[HISS] NbMnIrAl in F-43m, (110) facet, 4.3 Å film (remark: doubtful): work function φ = 4.43 eV
[HSE06] CrRh5 in P-62m, (10-10) surface, 12.0 Å film: work function φ = 4.22 eV
[PBEsol] Zr₄C₃P in R-3m, (11-20) facet, 5.1 Å film: work function φ = 3.68 eV
[rVV10] NbTi2Sn2S10 in C2/m, sheet, 2 layers (remark: doubtful: the cells may differ in a second way, such as a distortion that only some of them made, so their differences needn't come from the stated change): work function φ = 6.05 eV
[r²SCAN] CaLa2Te3, (10-10) film, about 12 Å thick ({211} on the underlying cubic axes), with Y for the outermost La: work function φ = 3.55 eV
[r²SCAN] Nb₅TiC₆ in C2/m, (010) facet, 4.7 Å film: work function φ = 3.95 eV
[PBEsol] MoCr₃Rh₄ in I4/mmm, (100) facet, 5.6 Å film (remark: not the ground state; doubtful): work function φ = 4.72 eV
[LDA] CsVSe₃ in C222₁, (110) facet, 12.9 Å film: work function φ = 3.86 eV
[r²SCAN] Zr₃NbPd₂ in P4/mmm, (110) facet, 9.5 Å film: work function φ = 3.89 eV
[LDA] ZnNbF₆ in P312, (11-20) facet, 12.5 Å film (remark: doubtful): work function φ = 5.21 eV
[HSE06] Sc₂Co₃Ga in P6₃/mmc, (10-10) facet, 8.6 Å film: work function φ = 3.51 eV
[r²SCAN+rVV10] MnPt2Se6, As substituting for Se (next to 1 Mn and 2 Pt) in a sheet, 1 in 18: work function φ = 5.50 eV
[rev-vdW-DF2] YPdAs in Pnma, (100) surface, 3.5 Å film: work function φ = 2.83 eV
[LDA] VSe2 in R3m, sheet, 3 layers: work function φ = 5.78 eV; vs measured: VSe2 (P-3m1): work function = 5 eV (film, 1 layer, 300 K, synchrotron photoemission)
[vdW-DF-cx] CaMgLa₂ in P4mm, (110) facet, 13.0 Å film: work function φ = 3.00 eV
[r²SCAN] Fe₂Ni₅ in C2/m, (100) facet, 10.0 Å film: work function φ = 4.65 eV
[r²SCAN+rVV10] LaTa₂Fe₃ in P4/mmm, (110) facet, 8.6 Å film: work function φ = 3.64 eV
[r²SCAN] FeCo₄Ga₅ in P4/mmm, (110) facet, 8.0 Å film (remark: doubtful): work function φ = 4.66 eV
[PBEsol] RuCo₄Ni in Amm2, (010) facet, 5.0 Å film: work function φ = 4.62 eV
[r²SCAN] ZrPtZnIn in F-43m, (110) facet, 6.9 Å film: work function φ = 4.33 eV
[HSE06] La₂Cu₂O₅ in Pbam, (010) facet, 15.6 Å film: work function φ = 3.99 eV
[PBEsol] ScZrSi in P4/nmm, (100) facet, 16.0 Å film: work function φ = 3.45 eV
[r²SCAN+rVV10+SOC] BaMgCu₂ in P6₃/mmc, (10-10) facet, 7.8 Å film: work function φ = 2.99 eV
[HISS] Zr₃PdAu₂Zn₃ in P-62m, (10-10) facet, 12.9 Å film: work function φ = 4.21 eV